Calculated properties

SCAN gives As replacing C (AsC) (site 1 of 2) in CSi3 (P3m1, no. 156) (1 of 8 replaced) a density of states within about 0.4 eV of the Fermi energy of 0.137 states/eV per atom.
GLLB-SC predicts that a two-dimensional structure of ordered GaSe0.5S0.5 (P6_3mc, no. 186) (2-layer slab) has an average electron effective mass of 0.48 m₀.
DFT (PBEsol) gives PbCdSSe (R3m, no. 160) a cell parameter a of 4.095 Å and a lattice constant c of 22.94 Å.
revPBE predicts that Sn substituting for B in In2BAs3 (P3m1) (under +3% of biaxial strain in the (0001) plane (on the ordered crystal's own axes), 1 in 4) (remark: doubtful: the cells may differ in a second way, such as a distortion that only some of them made, so their differences needn't come from the stated change) has a density of states within about 0.4 eV of the Fermi energy of 0.112 states/eV per atom.
DFT (PBE) predicts that the (100) surface of CsO3Cl (Pmn21) (13.1 Å film) has a theoretical direct gap Eg,dir of 5.317 eV.
mBJ predicts that ordered TiSn0.5Si0.5O4 (I-4m2, no. 119) has a direction-averaged hole mass mh (harmonic mean) of 1.634 m₀.
DFT (PBE) gives LiBi (P4/mmm) an avg. Fermi velocity vF of 13.79 10⁵ m/s.
DFT (PBE) predicts that cubic SrSnO3 (Pm-3m, no. 221) has a theoretical bandgap energy of 1.01 eV. In the lab, SrSnO3 (Pnma) shows a band gap of 3.93 eV.
rev-vdW-DF2 gives Ge2SSe (P21/m) a heat of formation of -0.32 eV/atom.
DFT (PBEsol) gives the (110) fluorite SrF2 surface (10.0 Å thick film) (remark: doubtful: it includes the strain energy of another functional's geometry) a specific surface energy of 0.58 J/m^2. As measured, SrF2 (fluorite, Fm-3m) has a surface energy of 0.26 J/m² (controlled cleavage).
DFT (PBEsol) gives a neutral Zr vacancy (site 3 of 3) in Zr3CN2 (P-3m1) (36-atom cell) a density of states within about 0.4 eV of the Fermi energy of 0.245 states/eV per atom.
WC gives the (110) Ni2InSn surface (Fm-3m, no. 225) (9.0 Å thick film) a density of states within about 0.2 eV of the Fermi energy of 0.595 states/eV per atom.
LAK predicts that the (11-20) ordered In0.5Ga0.5N surface (R-3m, no. 166) (9.4 Å thick film) has a work function of 4.83 eV.
DFT (PBEsol) gives a neutral Si vacancy (next to 2 Co and 2 Ni) in CoNi2Si6 (Immm) (36-atom cell) an average displacement of first-nearest-neighbor atoms away from the defect site of 0.002 Å and a maximum host-atom displacement of 0.042 Å.
DFT (PBEsol) predicts that ordered Co2Hf0.5Zr0.5Si0.5Ge1.5 (Amm2, no. 38) has an atomic volume of 13.9 Å3/atom.
DFT (r2SCAN) gives Cu replacing Mg (CuMg) in ordered Mg0.5Zn0.5O (P-6m2, no. 187) (1 of 8 replaced) a theoretical widest DOS gap near the Fermi level EF of 1.127 eV and a theoretical energy separation between the highest filled and lowest empty states of 1.127 eV. Measurements on Mg0.5Zn0.5O (alloy, P63mc) find a band gap of 4.5 eV (film).
PBE+D3(BJ) gives a two-dimensional structure of CdI2-type PtSe2 (2-layer slab) an electron affinity χ of 4.57 eV.
DFT (PBE) gives a (001) slab of ferruccite (NaBF4) (6.9 Å thick film) a theoretical bandgap energy of 7.49 eV.
PET-OMat-S+D3(BJ) (machine-learned potential) gives the (11-20) ordered In0.8Al0.2As0.4Sb0.6 surface (R3m, no. 160) (4.5 Å thick film) a specific surface energy of 0.52 J/m^2.
DFT (PBE) predicts that Fe3Co5 (Pmm2) has a heat of formation of -0.01 eV/atom.
DFT (r2SCAN) predicts that the (100) ZrO2 surface (P4_2/nmc, no. 137) (3.6 Å thick film) has an electron affinity χ of 2.45 eV. As measured, ZrO2 (phase not stated) has an electron affinity of 2.07 eV.
DFT (PBE) predicts that a neutral vacancy on the As sublattice (VAs) in Li2Mg3As2S (P4/mmm, no. 123) (32-atom simulation cell) has an average displacement of first-nearest-neighbor atoms away from the defect site of 0.174 Å and a maximum host-atom displacement of 0.421 Å.
SCAN gives a neutral vacancy on the Se sublattice (VSe) (site 3 of 6) in ordered Sn0.5Ge0.5S0.25Se0.75 (Pm, no. 6) (32-atom cell, chemical potentials of the pure elements) (remark: doubtful: it includes the strain energy of another functional's geometry) a defect formation enthalpy ΔHf of 2.38 eV.
DFT (PBE) gives a neutral Li-on-Nb antisite (LiNb) in ferroelectric LiNbO3 (40-atom simulation cell) an average displacement of first-nearest-neighbor atoms away from the defect site of 0.135 Å and a maximum host-atom displacement of 0.216 Å.